Computed values

| compound | space group | case | experimental value | theory | remark | result |
|---|---|---|---|---|---|---|
| hexagonal WSiC2 | P63mc | - | - | PET-MAD-S 1.6 (machine-learned potential) | - | elastic constant C44 81.19 GPa |
| ilmenite nickel(II) titanate | R-3 | Ni_{i}[0] center, supercell of 40 atoms | - | PBE | - | largest shift of a host atom 0.272 Å |
| orthorhombic Li2RuSb2 | Cmcm | (010) surface plane, thickness t = 14.0 Å | - | LDA | - | surface energy 0.25 J/m² |
| trigonal InGaP2 | P3m1 | - | Ga0.5In0.5P (alloy, F-43m): band gap 1.9 eV (298 K, direct, random alloy (disordered Ga/In)) | r2SCAN | - | calculated band gap 1.03 eV |
| Li2PdO2 | Immm | N substituting for O, 6.25% N | - | r2SCAN0 | - | calculated gap between filled and empty levels 3.273 eV; net spin moment of the cell 1 μB; largest spin moment on one atom 0.552 μB |
| trigonal HfSTe | P3m1 | two-dimensional crystal, 1 layer thick | - | PBE+D3(BJ) | - | energy of formation -1.14 eV per atom |
| 3R-MoS2 | R3m | sheet, 1 layer | MoS2 (2H monolayer, P63/mmc): ionisation energy 6.02 eV (monolayer, UPS) | RPBE | - | ionization potential 5.83 eV |
| tetragonal HfO2 (hafnia) | P42/nmc | - | HfO2 (phase not stated): smallest direct gap 5.9 eV | HSEsol | - | calculated smallest direct gap 6.262 eV |
| Co4Al3Ga | Im-3m | - | - | LDA | - | density of states within about 0.4 eV of the Fermi level 0.446 states/eV per atom; energy of mixing from CoGa and CoAl in the Pm-3m structure -2.903 meV/atom |
| rhombohedral bismuth | R-3m | (0001) surface plane, thickness t = 15.3 Å | Bi (rhombohedral, R-3m): work function 4.4 eV (photoelectric) | PBE | - | work function 4.08 eV |
| tetragonal ZrTi3N4 | P4/mmm | - | - | PBE | doubtful: it includes the strain energy of another functional's geometry | energy of formation -1.89 eV per atom |
| CdZnS2 | R3m | (11-20) surface, 9.9 Å film | - | r2SCAN | - | surface energy 0.43 J/m² |
| rhombohedral Li4Rh2ZnPb | R3m | Va_{Li}[0] center (site 4 of 4), supercell of 32 atoms | - | PBEsol | - | density of states within about 0.4 eV of the Fermi level 0.355 states/eV per atom |
| Li2Sb2Se3S | P1 | - | - | PET-OMat-S (machine-learned potential) | - | volume 24.1 Å³ per atom |
| orthorhombic Ba2Ta2O7 | Imma | Va_{Ba}[0] center (4-fold site), 44 atoms per supercell, pure elements as reference | - | SevenNet-0+D3(BJ) (machine-learned potential) | - | defect formation energy 7.53 eV |
| monoclinic GeSi3O8 | C2 | B_{Si} center (site 2 of 2), substituted fraction x = 1/6 | - | PBEsol | - | net spin moment of the cell 1 μB; largest spin moment on one atom 0.200 μB |